Computed values

We ran DFT-r2SCAN on tetragonal calcium digermanide (space group I4/mmm, #139) and found that its volume is 25.1 Å³ per atom. We ran DFT-PBEsol on fcc platinum (at p = 20 GPa) and found that its resistivity at 300 K is 5.9 μΩ cm. Measurements on Pt (fcc, Fm-3m) at ambient pressure find a resistivity of 9.83 μΩ cm (273 K). When zinc-blende ZnS (space group F-43m) (-1% biaxial strain in the (001) plane) is calculated with DFT-HSE06, the calculated band gap is 3.50 eV. In the lab, unstrained ZnS (sphalerite, F-43m) shows a band gap of 3.6 eV. We ran DFT-PBEsol on cadmoselite (cadmium(II) selenide) and found that its volume is 28.2 Å³ per atom. Experiment gives CdSe (P63mc) a volume of 28.05 Å³/atom (diffraction). When rhombohedral AlBN$_2$ (space group R3m, #160) (-1% (11$\bar{2}$0) biaxial strain) is calculated with DFT-PBEsol, the calculated smallest direct gap is 3.813 eV. We ran DFT-r2SCAN on trigonal B$_2$NP (space group P3m1, #156) (at p = 3 GPa) and found that its change in volume is -1.301 %. When B19 WIr (+1.5% biaxial (001) strain at constant perpendicular cell length) is calculated with DFT-PBE, the density of states within about 0.2 eV of the Fermi level is 0.641 states/eV per atom, the mean Fermi velocity is 5.579 10⁵ m/s, the energy relative to the unstrained cell is 17.22 meV/atom and the mean in-plane stress, positive in tension is 11.71 GPa. When AlB2-type magnesium diboride (at p = 20 GPa) is calculated with DFT-r2SCAN, the volume is 8.6 Å³ per atom. In the lab, MgB2 (P6/mmm) at ambient pressure shows a volume of 9.68 Å³/atom (diffraction). We ran GW (G₀W₀@PBEsol) on antifluorite dilithium selenide (at p = 8 GPa) and found that its calculated band gap is 4.17 eV. We ran DFT (LDA) on hexagonal MoTiN$_2$ (space group P$\bar{6}$m2, #187) and found that its density of states within about 0.2 eV of the Fermi level is 0.571 states/eV per atom and its mean Fermi velocity is 2.796 10⁵ m/s. We ran PET-MAD-S 1.6 (machine-learned potential) on cubic RuWMo$_2$ (space group Fm$\bar{3}$m, #225) (remark: without LO-TO splitting) and found that its top optical phonon is 169 cm⁻¹. We ran DFT-PBEsol on trigonal HfSiC$_2$ (space group P3m1, #156) and found that its mean electron mass is 0.34 electron masses.